Calculated properties

Task: estimate the PBEsol result for Cu1 In1 Sn2 (space group No. 123) (remark: without LO-TO splitting).
Answer: highest Γ-point phonon frequency 134 1/cm

In the lab, Si0.5Ge0.5 (diamond-type random alloy, Fd-3m) shows a highest zone-centre phonon of 490 cm⁻¹ (film, 300 K, Raman scattering).
Q: What does PBEsol give for zinc-blende Si$_{0.5}$Ge$_{0.5}$ (remark: without LO-TO splitting)?
A: The highest Γ-point phonon frequency is 410 1/cm.

Task: estimate the SevenNet-0+D3(BJ) (machine-learned potential) result for β-GaS (space group No. 194) ([11-20] axis strained uniaxially by +1%).
Answer: strain-induced change in total energy 0.456 meV/atom and uniaxial stress (tension positive) 0.685 GPa

Task: estimate the PBEsol result for Na2 O4 Rb1 Sb1 (space group No. 121) (remark: without LO-TO splitting).
Answer: highest Γ-point phonon frequency 707 1/cm